DFT results

1. A15 Nb₃Sb: PET-OMAD-S (machine-learned potential) Voigt–Reuss–Hill shear modulus 82.95 GPa, aggregate Young's modulus Y (VRH) 213.3 GPa, C11 301.2 GPa, C12 98.17 GPa, C44 72.45 GPa, Poisson's ratio (Voigt–Reuss–Hill average) 0.286
2. trigonal silicon carbide [P3m1, trigonal], 5 GPa: HSE06 calculated bandgap 2.68 eV; vs observed: SiC (α (hexagonal), P63mc) at ambient pressure: band gap 3.1 eV
3. AlBN2 [P-4m2], +4.5% shear strain between [001] and [100]: GGA-PBEsol calculated minimum direct band gap 2.945 eV
4. rock-salt lithium chloride [Fm3̄m, cubic]: GGA-PBEsol Voigt–Reuss–Hill shear modulus 23.71 GPa, aggregate Young's modulus Y (VRH) 58.07 GPa, C11 63.48 GPa, C12 20.95 GPa, C44 25.50 GPa, Poisson's ratio (Voigt–Reuss–Hill average) 0.225; vs observed: shear modulus 20.04 GPa (rock salt, 300 K, Hill average of measured single-crystal constants, ultrasonic pulse), Young's modulus 47.97 GPa (NaCl structure, polycrystal, 298 K, Voigt-Reuss-Hill average of single-crystal constants, from single-crystal elastic constants), C11 49.4 GPa (single crystal, 300 K), C12 22.8 GPa (rock-salt, single crystal, 298 K), C44 24.95 GPa (single crystal, 300 K), Poisson's ratio 0.245 (298 K)
5. rock-salt CsF [Fm-3m]: GGA-PBEsol bulk elastic modulus 26 GPa; vs observed: bulk modulus 23.5 GPa (rock-salt)
6. AlB2-type ScB2 [P6/mmm]: GGA-PBEsol electronic density of states near the Fermi level (within about 0.2 eV) 0.307 states/eV per atom, Fermi velocity averaged over the Fermi surface 6.070 10⁵ m/s, ħω_p (directional average) 5.686 eV, Drude plasma frequency for light polarized in the basal plane 5.818 eV, bare c-axis plasma frequency ω_p,c 5.412 eV, mean ρ_0 × λ over crystal directions 9.602 10⁻¹⁶ Ω m²
7. tetragonal lead titanate: PBEsol on HSE06 bands+SOC one-third of the trace of the hole mobility tensor at room temperature 74.80 cm²/(V s), μ_h in the basal plane at room temperature 94.20 cm²/(V s), out-of-plane (c-axis) hole mobility at room temperature 36.01 cm²/(V s), μ_h (strain-plane average, 300 K) 94.20 cm²/(V s), out-of-plane hole mobility at room temperature (normal to the strain plane) 36.01 cm²/(V s)
8. tetragonal ruthenium dioxide [P4₂/mnm, tetragonal]: GGA-PBEsol bulk elastic modulus 285 GPa; vs observed: bulk modulus 270 GPa (single crystal, high-pressure single-crystal X-ray diffraction)
9. tetragonal AlNbRu₂ [P4/mmm, tetragonal]: LDA V/N 14.1 Å³/atom; vs observed: AlNbRu2 (Fm-3m): volume 14.43 Å³/atom (diffraction)
10. tetragonal NbMo₂Pt [P4₂/mmc, tetragonal]: GGA-PBEsol (remark: without LO-TO splitting) highest-frequency Γ mode without LO–TO splitting 319 cm^-1
11. Cr3Si-type V₃Ge: TPSS electronic density of states near the Fermi level (within about 0.2 eV) 1.461 states/eV per atom
12. CaAl2Ga2 [P-3m1]: PET-OMAD-S (machine-learned potential) Voigt–Reuss–Hill shear modulus 16.93 GPa, aggregate Young's modulus Y (VRH) 45.39 GPa, C11 76.90 GPa, C12 39.90 GPa, C13 35.24 GPa, C33 57.79 GPa
13. L12 NbZn₃ [Pm3̄m, cubic]: GGA-PBEsol lattice parameter a 3.881 Å, ρ_calc 8.212 g/cm³, average nearest-neighbor distance 2.744 Å; vs observed: a = 3.932 Å (Cu3Au type)
14. CdCl2-type CdBr2 [R-3m], +4.5% uniaxial strain along [11-20]: PBE+D3(BJ) c-axis length 18.62 Å, ρ_calc 5.106 g/cm³, average nearest-neighbor distance 2.759 Å, smallest first-neighbour distance of bromine 2.759 Å, maximum distance from Br to its first-shell neighbors 2.838 Å, ⟨ε_⊥⟩ -1.401 %; vs observed: unstrained CdBr2 (CdCl2 type, R-3m): c = 18.67 Å; unstrained CdBr2 (R-3m): density 5.19 g/cm³ (298 K)
15. rhombohedral zinc silicon nitride [R3m, rhombohedral], (0001) biaxial strain, ε = +1.5%: PBE+D3(BJ) bulk elastic modulus 163 GPa
16. B1 strontium sulfide, (001) biaxial strain, ε = +2.4%: GGA-PBE (remark: doubtful) m_e* 0.43 m0
17. Ge2SiC [P-4m2], -1.5% biaxial strain in the (001) plane: r²SCAN electronic density of states near the Fermi level (within about 0.2 eV) 0.046 states/eV per atom, strain energy 5.456 meV/atom, average of the two in-plane principal stresses (tension taken as positive) -3.546 GPa
18. O3-NaRhO2 [R-3m]: GGA-PBE ΔE_f -1.08 eV atom⁻¹
19. cubic AgAl₃ [Pm3̄m, cubic]: PET-OMAD-S (machine-learned potential) (remark: without LO-TO splitting) highest-frequency Γ mode without LO–TO splitting 274 cm^-1
20. zinc-blende boron phosphide, (001) biaxial strain, ε = +1.5%: r²SCAN strain energy 6.342 meV/atom, average of the two in-plane principal stresses (tension taken as positive) 5.748 GPa
21. cubic Hf₄Ni₄SnGe₃ [P4̄3m, cubic]: PET-OMAD-S (machine-learned potential) bulk elastic modulus 140 GPa
22. B2 IrAl, (001) biaxial strain, ε = -1.5%: optB86b-vdW V/N 13.5 Å³/atom
23. rhombohedral GaScAl₂N₄ [R3̄m, rhombohedral]: PET-OMAD-S (machine-learned potential) ΔE_f -1.21 eV atom⁻¹
24. rock-salt strontium oxide [Fm3̄m, cubic]: SevenNet-l3i5+D3(BJ) (machine-learned potential) Voigt–Reuss–Hill shear modulus 57.48 GPa, aggregate Young's modulus Y (VRH) 141.1 GPa, C11 178.7 GPa, C12 40.04 GPa, C44 50.69 GPa, Poisson's ratio (Voigt–Reuss–Hill average) 0.227; vs observed: shear modulus 58.7 GPa, Young's modulus 142.3 GPa (300 K, Hill average of single-crystal elastic constants), C11 173 GPa (NaCl type, single crystal, 298 K, adiabatic), C12 45 GPa (NaCl type, single crystal, 298 K), C44 56 GPa (single crystal, single-crystal ultrasonics), Poisson's ratio 0.21
25. tetragonal rubidium [I4/mmm, tetragonal]: PW91 (remark: doubtful: it includes the strain energy of another functional's geometry) total energy with respect to the body-centered cubic phase 0.07 meV/atom
26. Ruddlesden-Popper Ba2SnO4 [I4/mmm]: GLLB-SC directionally averaged hole effective mass (harmonic mean) 1.841 m0
27. cadmoselite (cadmium selenide), 1 GPa: PBE0 calculated minimum direct band gap 2.104 eV; vs observed: CdSe (α, P63mc) at ambient pressure: band gap 1.74 eV (298 K)
28. SrGaGeH [P3m1]: LDA V/N 18.1 Å³/atom
29. magnesium oxide: r²SCAN V/N 9.2 Å³/atom; vs observed: volume 9.34 Å³/atom (296 K, diffraction)
30. trigonal CaZn₂Sb₂ [P3̄m1, trigonal]: PBE+D3(BJ) calculated bandgap 0.00 eV; vs observed: band gap 0.26 eV (polycrystal, thermal gap from the Seebeck maximum)
31. trigonal ScInAlN₃ [P3m1, trigonal]: r²SCAN (remark: doubtful) directionally averaged hole effective mass (harmonic mean) 0.691 m0
32. antifluorite rubidium telluride: GW (G₀W₀@PBE) calculated bandgap 3.40 eV; vs observed: Rb2Te (phase not stated): band gap 3.3 eV